Calculated properties

crystal & space group & theory & result & experiment \\
\hline
Be3LiOsSi & R3m & r2SCAN & phonon-limited resistivity at 300 K along the most conductive direction (r2SCAN) 34.02 μΩ·cm; resistivity anisotropy ρ_max/ρ_min (r2SCAN) 1.19; Ziman resistivity ρ_e-ph at T = 77 K (r²SCAN) 4.00 μΩ·cm; r2SCAN phonon-limited TCR at 300 K 0.428 % per K; r2SCAN Drude scattering time τ at 300 K 7.1 fs; intraband plasma energy at the r2SCAN level 4.38 eV & - \\
IrRhSc2 & Fm-3m & r2SCAN & phonon-limited resistivity at 300 K along the most conductive direction (r2SCAN) 4.48 μΩ·cm; resistivity anisotropy ρ_max/ρ_min (r2SCAN) 1; Ziman resistivity ρ_e-ph at T = 77 K (r²SCAN) 0.62 μΩ·cm; r2SCAN phonon-limited TCR at 300 K 0.38 % per K; electron mean free time in the Drude model at 300 K 76.5 fs; intraband plasma energy at the r2SCAN level 3.78 eV & - \\
GeLi2Ni4Si & P4/mmm & r2SCAN & phonon-limited resistivity at 300 K along the most conductive direction (r2SCAN) 7.97 μΩ·cm; resistivity anisotropy ρ_max/ρ_min (r2SCAN) 1.04; Ziman resistivity ρ_e-ph at T = 77 K (r²SCAN) 1.25 μΩ·cm; r2SCAN phonon-limited TCR at 300 K 0.37 % per K; r2SCAN Drude scattering time τ at 300 K 13.6 fs; intraband plasma energy at the r2SCAN level 6.63 eV & - \\
Cu2HfP2 & P-3m1 & r2SCAN & phonon-limited resistivity at 300 K along the most conductive direction (r2SCAN) 19.15 μΩ·cm; resistivity anisotropy ρ_max/ρ_min (r2SCAN) 1.55; Ziman resistivity ρ_e-ph at T = 77 K (r²SCAN) 3.53 μΩ·cm; r2SCAN phonon-limited TCR at 300 K 0.38 % per K; r2SCAN Drude scattering time τ at 300 K 29.3 fs; intraband plasma energy at the r2SCAN level 2.58 eV & - \\
LiMgPdSn & F-43m & r2SCAN & phonon-limited resistivity at 300 K along the most conductive direction (r2SCAN) 8.27 μΩ·cm; resistivity anisotropy ρ_max/ρ_min (r2SCAN) 1; Ziman resistivity ρ_e-ph at T = 77 K (r²SCAN) 1.45 μΩ·cm; r2SCAN phonon-limited TCR at 300 K 0.36 % per K; r2SCAN Drude scattering time τ at 300 K 13.8 fs; intraband plasma energy at the r2SCAN level 6.56 eV & - \\
Tc2Al & I4/mmm & r2SCAN & phonon-limited resistivity at 300 K along the most conductive direction (r2SCAN) 12.25 μΩ·cm & - \\
La2ThIn & P4/mmm & r2SCAN & phonon-limited resistivity at 300 K along the most conductive direction (r2SCAN) 123.70 μΩ·cm; resistivity anisotropy ρ_max/ρ_min (r2SCAN) 1.09; Ziman resistivity ρ_e-ph at T = 77 K (r²SCAN) 29.78 μΩ·cm; r2SCAN phonon-limited TCR at 300 K 0.34 % per K; r2SCAN Drude scattering time τ at 300 K 2.6 fs; intraband plasma energy at the r2SCAN level 3.82 eV & - \\
BaIn2 & Imma & r2SCAN & phonon-limited resistivity at 300 K along the most conductive direction (r2SCAN) 30.07 μΩ·cm; resistivity anisotropy ρ_max/ρ_min (r2SCAN) 2.26; electron-phonon resistivity at 77 K in the Ziman approximation 9.42 μΩ·cm; r2SCAN phonon-limited TCR at 300 K 0.34 % per K; r2SCAN Drude scattering time τ at 300 K 23.0 fs; intraband plasma energy at the r2SCAN level 2.19 eV & - \\
SSiZr & P4/nmm & r2SCAN & phonon-limited resistivity at 300 K along the most conductive direction (r2SCAN) 13.75 μΩ·cm; resistivity anisotropy ρ_max/ρ_min (r2SCAN) 7.42; Ziman resistivity ρ_e-ph at T = 77 K (r²SCAN) 1.42 μΩ·cm; phonon-limited (1/ρ)(dρ/dT) at T = 300 K 0.418 % per K; r2SCAN Drude scattering time τ at 300 K 39.8 fs; intraband plasma energy at the r2SCAN level 2.52 eV & plasma energy 2.98 eV (in the basal plane, at 300 K, from a fit to optical conductivity, on a single crystal) \\
B31 NiSi & - & r2SCAN & phonon-limited resistivity at 300 K along the most conductive direction (r2SCAN) 8.89 μΩ·cm; resistivity anisotropy ρ_max/ρ_min (r2SCAN) 1.08; electron-phonon resistivity at 77 K in the Ziman approximation 1.02 μΩ·cm; r2SCAN phonon-limited TCR at 300 K 0.392 % per K; r2SCAN Drude scattering time τ at 300 K 18.0 fs; intraband plasma energy at the r2SCAN level 5.41 eV & plasma energy 3.8 eV (Drude fit to optical constants) \\
HfNi2Si2 & I4/mmm & r2SCAN & phonon-limited resistivity at 300 K along the most conductive direction (r2SCAN) 8.35 μΩ·cm; resistivity anisotropy ρ_max/ρ_min (r2SCAN) 1.85; Ziman resistivity ρ_e-ph at T = 77 K (r²SCAN) 1.76 μΩ·cm; r2SCAN phonon-limited TCR at 300 K 0.38 % per K; r2SCAN Drude scattering time τ at 300 K 13.4 fs; intraband plasma energy at the r2SCAN level 5.51 eV & - \\
V3BN & Cmcm & r2SCAN & phonon-limited resistivity at 300 K along the most conductive direction (r2SCAN) 21.23 μΩ·cm; resistivity anisotropy ρ_max/ρ_min (r2SCAN) 2.03; electron-phonon resistivity at 77 K in the Ziman approximation 1.75 μΩ·cm; r2SCAN phonon-limited TCR at 300 K 0.454 % per K; r2SCAN Drude scattering time τ at 300 K 11.9 fs; intraband plasma energy at the r2SCAN level 3.64 eV & - \\
Co2Si2Y & I4/mmm & r2SCAN & phonon-limited resistivity at 300 K along the most conductive direction (r2SCAN) 7.89 μΩ·cm; resistivity anisotropy ρ_max/ρ_min (r2SCAN) 2.08; Ziman resistivity ρ_e-ph at T = 77 K (r²SCAN) 1.20 μΩ·cm; r2SCAN phonon-limited TCR at 300 K 0.40 % per K; r2SCAN Drude scattering time τ at 300 K 24.1 fs; intraband plasma energy at the r2SCAN level 4.10 eV & - \\
LiMgPdZn & F-43m & r2SCAN & phonon-limited resistivity at 300 K along the most conductive direction (r2SCAN) 6.60 μΩ·cm; resistivity anisotropy ρ_max/ρ_min (r2SCAN) 1; Ziman resistivity ρ_e-ph at T = 77 K (r²SCAN) 1.13 μΩ·cm; r2SCAN phonon-limited TCR at 300 K 0.37 % per K; r2SCAN Drude scattering time τ at 300 K 12.2 fs; intraband plasma energy at the r2SCAN level 7.79 eV & - \\
CaCuRhZn3 & P-6m2 & r2SCAN & phonon-limited resistivity at 300 K along the most conductive direction (r2SCAN) 8.73 μΩ·cm; resistivity anisotropy ρ_max/ρ_min (r2SCAN) 2.54; Ziman resistivity ρ_e-ph at T = 77 K (r²SCAN) 2.63 μΩ·cm; r2SCAN phonon-limited TCR at 300 K 0.353 % per K; electron mean free time in the Drude model at 300 K 12.9 fs; intraband plasma energy at the r2SCAN level 5.09 eV & - \\
Al2CuNiSi2 & P-4m2 & r2SCAN & phonon-limited resistivity at 300 K along the most conductive direction (r2SCAN) 5.32 μΩ·cm; resistivity anisotropy ρ_max/ρ_min (r2SCAN) 1.03; Ziman resistivity ρ_e-ph at T = 77 K (r²SCAN) 0.43 μΩ·cm; r2SCAN phonon-limited TCR at 300 K 0.42 % per K; r2SCAN Drude scattering time τ at 300 K 24.6 fs; intraband plasma energy at the r2SCAN level 6.09 eV & - \\